DFT results

Q: What does PBE give for CdSnSSe in P4/mmm?
A: The volume per atom is 24.3 Å³ per atom.

Task: estimate the r2SCAN result for 8H-carborundum.
Answer: volume per atom 10.3 Å³ per atom
Experimentally, SiC (P63mc) has a volume of 10.34 Å³/atom (8-layer polytype, diffraction).

Q: What does PBEsol give for ZnCdNb2O7 in Imma?
A: The volume per atom is 12.2 Å³ per atom.

Task: estimate the CHGNet 0.3.0 (machine-learned potential) result for pseudocubic cadmium indium selenide.
Answer: volume per atom 31.5 Å³ per atom

Q: What does PET-OMAD-S (machine-learned potential) give for Ag<sub>2</sub>MgSc in Fm-3m, No. 225?
A: The volume per atom is 18.4 Å³ per atom.

Q: What does PBEsol give for Bi<sub>2</sub>Co<sub>4</sub>LiP in P4/mmm, No. 123?
A: The volume per atom is 18.9 Å³ per atom.

Q: What does r2SCAN give for ordered HfW<sub>0.5</sub>Mo<sub>1.5</sub>N<sub>3</sub> in P3m1, No. 156 (under 4.5 GPa pressure)?
A: The volume per atom is 10.5 Å³ per atom.

Task: estimate the PBE result for CrLaNi<sub>2</sub>Tl<sub>6</sub> in Pmmn, No. 59.
Answer: volume per atom 23.2 Å³ per atom

Q: What does PBE give for B2 TiCu in Pm-3m (started as CsCl type)?
A: The volume per atom is 14.5 Å³ per atom.
Experiment gives TiCu (P4/mmm) a volume of 14.08 Å³/atom (diffraction).

Q: What does PBEsol give for As<sub>3</sub>GaIn<sub>2</sub> in P3m1, No. 156?
A: The volume per atom is 26.4 Å³ per atom.

Task: estimate the PBEsol result for Au<sub>2</sub>CuPd<sub>3</sub>Sn<sub>2</sub> in Pmm2, No. 25.
Answer: volume per atom 16.3 Å³ per atom

Task: estimate the PBE result for Ga5AlAs6 in Cm (-1.5% biaxial strain in the (001) plane).
Answer: volume per atom 23.4 Å³ per atom